First-principles data

Formula	Space group	System	Theory	Result	expt.
HfNiSi2	Pmn21	at the lattice parameters of NiPtSi2	PBEsol	D(E) averaged from about 0.2 eV below to about 0.2 eV above EF 0.304 states/eV per atom	-
CoGeRhTi	R3m	(0001)-plane biaxial strain: +1.6%	HSE06	maximum atom-resolved spin moment 1.780 Bohr magnetons	-
Al6CuPt	P4/mmm	P = 6 GPa	r²SCAN	D(E) averaged from about 0.2 eV below to about 0.2 eV above EF 0.333 states/eV per atom	-
AlAsO4	C2221	-	r²SCAN	cell volume per atom 15.2 Å3/atom	AlAsO4 (P3121): volume = 13.68 Å³/atom (diffraction)